Computed values

PBE gives C15 HfW2 (Fd-3m) a lattice parameter a of 7.619 Å, a ρ of 16.41 g/cm3 and a mean NN distance of 2.849 Å. Experimentally, it has a = 7.556 Å (MgCu2 type) and a density of 17.03 g/cm³ (Cu2Mg type). TPSS gives B2 PtAl (Pm-3m) a density of states within about 0.2 eV of the Fermi energy of 0.336 states/eV per atom, a ⟨vF⟩ of 9.458 10⁵ m/s and a total energy with respect to the P213 structure of 100.4 meV per atom. PBE+D3 predicts that a 2D form of ordered As2S1.5Se1.5 (strained +1% along both in-plane axes) (remark: doubtful) has an E_vac − E_VBM of 5.27 eV. PBE gives zinc(II) oxide (P4_2/mmc) (remark: doubtful) a density of states within about 0.4 eV of the Fermi energy of 0.045 states/eV per atom. PBEsol gives ordered Sc0.4In0.2Ga0.4N (Immm) (lattice parameters set to Sc2InAl2N5 values) a hole effective mass (harmonic mean over directions) of 0.471 mₑ. PET-OMat-S+D3(BJ) (machine-learned potential) gives ordered ZnSe0.5Te0.5 (P3m1) a G_VRH of 21.35 GPa, a Young's modulus (Voigt–Reuss–Hill average) of 56.59 GPa, a total energy with respect to the P-4m2 structure of 9.21 meV per atom, a polycrystalline Poisson's ratio ν (Hill average) of 0.326, a polycrystalline longitudinal sound velocity of 3.874 km s⁻¹ and a vt (polycrystal) of 1.970 km s⁻¹. PET-MAD-S 1.6 (machine-learned potential) predicts that Au2CuSn3 (P63/mmc) has a G_VRH of 24.07 GPa, a Young's modulus (Voigt–Reuss–Hill average) of 65.69 GPa, a second-order elastic constant C11 of 107.9 GPa, a second-order elastic constant C12 of 72.88 GPa, a second-order elastic constant C13 of 54.14 GPa and a second-order elastic constant C33 of 150.0 GPa. PBEsol predicts that ordered Rb0.5Li0.5Au (P4/mmm) (under 8 GPa pressure) has a lattice parameter a of 3.068 Å, a c-axis length of 7.764 Å, a ρ of 11.05 g/cm3, a mean NN distance of 2.719 Å, a min. Au–1NN distance of 2.602 Å and a maximum distance from Au to its first-shell neighbors of 2.874 Å. PW91 gives ordered Sn0.5Si0.5O2 (Cmmm) ((010) plane strained biaxially by +3%) a calculated Eg of 1.15 eV. PET-OMat-S (machine-learned potential) gives Al1 Ga6 Sb7 (Cm) an incompressibility of 46 GPa. PBEsol predicts that Fe1 Mn6 Pt1 (Cmcm) (remark: doubtful) has a ρ of 10.62 g/cm3, a mean NN distance of 2.464 Å, a lattice parameter a of 7.097 Å, a cell length b of 10.10 Å, a c-axis length of 5.065 Å and an average Mn-site bond length (12 nearest neighbors) of 2.523 Å. GFN1-xTB (tight binding) gives ordered WS0.5Se1.5 (P3m1) a hole effective mass (harmonic mean over directions) of 0.758 mₑ. EAM (force field) gives Mo1 Ta1 W1 (Fmm2) ((001) plane strained biaxially by -1.5%) an atomic volume of 16.1 Å^3/atom. PET-OMat-S (machine-learned potential) gives chalcopyrite copper gallium selenide (I-42d) (remark: without LO-TO splitting) a highest Γ-point phonon frequency of 230 1/cm. As measured, it has a highest zone-centre phonon of 273 cm⁻¹ (chalcopyrite, single crystal, E mode, Raman). PBE predicts that ordered PbZr0.5Ti0.5O3 (Amm2) ((001) plane strained biaxially by -2.25%) has an E_strained − E_unstrained of 2.300 meV per atom and a mean in-plane stress (negative in compression) of -1.292 GPa. LDA predicts that ordered MoS0.25Te1.75 (Pm) has a hole effective mass (harmonic mean over directions) of 2.050 mₑ. MACE-MPA-0 (machine-learned potential) gives lanthanum hexaboride (Pm-3m) (under 4 GPa pressure) an atomic volume of 10.2 Å^3/atom. Measurements on LaB6 (Pm-3m) at ambient pressure find a volume of 10.26 Å³/atom (diffraction). LDA predicts that Ir1 Mo1 Si1 (F-43m) has a formation energy of -0.28 eV/atom. r²SCAN predicts that Al1 Ga1 N6 Sc4 (C2) (remark: doubtful) has an effective mass of electrons of 0.38 mₑ. BLYP gives Cl2 Cu1 F1 V1 (C2/m) (under 1.5 GPa pressure) an atomic volume of 18.7 Å^3/atom. PBE predicts that Cu1 O1 S1 Zn1 (Pmmm) has a density of states within about 0.2 eV of the Fermi energy of 0.509 states/eV per atom and a ⟨vF⟩ of 3.726 10⁵ m/s. PBEsol predicts that As2 Ga3 P1 (Imm2) has a ρ of 4.960 g/cm3 and a mean NN distance of 2.388 Å. MS2 gives a sheet of TaS2 (+2% biaxial strain in its plane) a density of states within about 0.2 eV of the Fermi energy of 0.547 states/eV per atom and an average in-plane stress σ2D (+ tensile, − compressive) of 2.287 N/m. LDA gives LiIr6P4 (P-6m2) a density of states within about 0.4 eV of the Fermi energy of 0.383 states/eV per atom. LDA gives ordered Zr0.75Ti0.25Se2 (P-43m) (remark: without LO-TO splitting) a highest Γ-point phonon frequency of 260 1/cm. PET-OMat-S (machine-learned potential) gives PbCdSeTe (R3m) a second-order elastic constant C44 of 15.41 GPa, a polycrystalline Poisson's ratio ν (Hill average) of 0.348, a polycrystalline longitudinal sound velocity of 2.971 km s⁻¹, a vt (polycrystal) of 1.433 km s⁻¹ and a ΘD (elastic) of 155.6 K. PBE+D3(BJ) predicts that AgAlS2 (R3m) has a calculated smallest direct gap of 1.716 eV. Experiment gives AgAlS2 (I-42d) a band gap of 3.13 eV (single crystal, room-temperature gap). PET-OMAD-S (machine-learned potential) gives Cu (Fm-3m) an atomic volume of 11.3 Å^3/atom. In experiments on it, the volume is 11.60 Å³/atom (diffraction). PBEsol gives InF3 (Pnma) (on the lattice of BiF3) a calculated smallest direct gap of 2.701 eV. In experiments on unstrained InF3 (R-3c), the band gap is 8.2 eV. PBE gives O6 Pb2 Sn1 Ti1 (Pmm2) a lowest Γ-point phonon frequency excluding acoustic modes (imaginary reported as negative) of 23.46 1/cm. PBE gives As1 Ga4 N3 (Amm2) (under 1.5 GPa pressure) a calculated Eg of 0.00 eV. MACE-MPA-0 (machine-learned potential) gives O9 Pb3 Sn1 Ti2 (P4mm) an atomic volume of 14.6 Å^3/atom.